Calculations on Fe4ScSi2 in Pnnm with r²SCAN yield a magnetic moment of 0.00 μB/atom.

Calculations on Sc3GaO in Pm-3m with r²SCAN yield a V/N of 16.3 Å^3/atom.

Calculations on rock-salt TiC in Fm-3m with PBEsol yield a V/N of 9.9 Å^3/atom. Measurements on it find a volume of 10.13 Å³/atom (diffraction).

Calculations on the (310) surface plane of C4ScTa4 in I4/m with r²SCAN yield a vacuum work function of 3.61 eV.

With r²SCAN, we obtain for Ti2V3C4 in C2/m a magnetic moment of 0.00 μB/atom.

With r²SCAN, we obtain for InNaS2 in I-42d a V/N of 26.5 Å^3/atom. Experiment gives InNaS2 (R-3m) a volume of 20.76 Å³/atom (diffraction).

With r2SCAN+rVV10, we obtain for the neutral point defect V_{Zn} in ordered Mg0.5Zn0.5Te in P-4m2 a net moment change per monovacancy (ΔM_vac) of 1.83 μ_B.

Calculations on the (11-20) surface plane of Mg3TeO6 (magnesium orthotellurate) in R-3 (atoms: as cut) with r2SCAN+rVV10 yield a semilocal IP of 4.33 eV and an electron affinity (semilocal DFT) of 0.26 eV.

Calculations on Al2BaSe2Te2 in Cccm with HSE06 yield a computed bandgap of 2.91 eV.

With r²SCAN, we obtain for CaNi5Sb3 in Cmcm a V/N of 17.3 Å^3/atom.

Calculations on Li2SnI6 in P-31m with r2SCAN+rVV10 yield a ΔHf of -0.82 eV per atom.

Calculations on MnPd7P2 in I4/mmm with r²SCAN (remark: the magnetic order is undecided) yield a magnetic moment of 0.47 μB/atom.